First-principles data

Formula, Space group, System, Method, Remark, Result, experiment
filled skutterudite Fe₄LaP₁₂, -, "neutral P vacancy, supercell of 34 atoms", PBE, -, electronic DOS in a window of about ±0.4 eV centered on the Fermi energy 0.230 states/eV per atom, -
monoclinic ZrHf₂STe₃Se₂, "Cm, No. 8", -, rev-vdW-DF2, -, electronic DOS in a window of about ±0.4 eV centered on the Fermi energy 0.233 states/eV per atom; mixing energy relative to Hf₂ZrSSe₅ and Hf₂ZrSTe₅ in the Cm structure 5.048 meV per atom, -
hexagonal Au₃PtSr₄As₄, "P6₃/mmc, No. 194", "neutral O interstitial, supercell of 24 atoms", r²SCAN, -, electronic DOS in a window of about ±0.4 eV centered on the Fermi energy 0.158 states/eV per atom, -
monoclinic Ru₅Co₄Rh₃, "C2, No. 5", -, LAK, -, electronic DOS in a window of about ±0.4 eV centered on the Fermi energy 0.941 states/eV per atom; spin polarization around the Fermi energy -5.02 %; maximum spin magnetic moment on a single atom 2.021 μB, -
orthorhombic Pd₂GeSi, "Pmc2₁, No. 26", -, PBE, -, electronic DOS in a window of about ±0.4 eV centered on the Fermi energy 0.278 states/eV per atom, -
ScTiCo4, F-43m, -, PBE, -, electronic DOS in a window of about ±0.4 eV centered on the Fermi energy 1.307 states/eV per atom; spin polarization around the Fermi energy -34.56 %; maximum spin magnetic moment on a single atom 0.898 μB, -
α-Th, -, -, r²SCAN, -, electronic DOS in a window of about ±0.4 eV centered on the Fermi energy 1.306 states/eV per atom; elastic tensor component C11 88.24 GPa; elastic tensor component C12 38.80 GPa, "C11 = 75.3 GPa (α, fcc, single crystal, 300 K, adiabatic), C12 = 48.9 GPa (single crystal, 300 K, ultrasonic resonance and pulse-echo)"
rhombohedral Al₄CuRu, "R-3m, No. 166", "Ge substitutional on Al (4-fold site), substituted fraction x = 1/16", PBEsol, -, electronic DOS in a window of about ±0.4 eV centered on the Fermi energy 0.360 states/eV per atom, -
hexagonal RuMo₃Si₄, "P-6m2, No. 187", -, PBEsol, -, electronic DOS in a window of about ±0.4 eV centered on the Fermi energy 0.383 states/eV per atom; mixing energy relative to RuSi and MoSi in the P-6m2 structure -36.38 meV per atom, -
rhombohedral TiC, "R-3m, No. 166", "ε_biaxial = +3%, strain plane (111)", r²SCAN, -, electronic DOS in a window of about ±0.4 eV centered on the Fermi energy 0.138 states/eV per atom, -
triclinic SnGeSb₄Te₈, "P-1, No. 2", "neutral Sb on the Te site (site 1 of 4), supercell of 28 atoms", PBEsol, -, electronic DOS in a window of about ±0.4 eV centered on the Fermi energy 0.429 states/eV per atom, -
rhombohedral Ni₄GeSi₃, "R3, No. 146", "Pd substitutional on Ni (next to 1 Ge, 6 Ni and 6 Si), doped with 6.25% palladium", optB88-vdW, -, electronic DOS in a window of about ±0.4 eV centered on the Fermi energy 0.390 states/eV per atom, -
monoclinic W₂Nb₂S₇Se, "Pm, No. 6", -, LDA+SOC, doubtful, electronic DOS in a window of about ±0.4 eV centered on the Fermi energy 0.443 states/eV per atom, -
TiW, P21/m, -, r²SCAN, -, electronic DOS in a window of about ±0.4 eV centered on the Fermi energy 1.128 states/eV per atom, -
NiAs-type SnCu, P63/mmc, -, LDA, -, electronic DOS in a window of about ±0.4 eV centered on the Fermi energy 0.321 states/eV per atom, -
tetragonal Ru₂TaTi, "P4/mmm, No. 123", -, r²SCAN, doubtful, electronic DOS in a window of about ±0.4 eV centered on the Fermi energy 0.663 states/eV per atom, -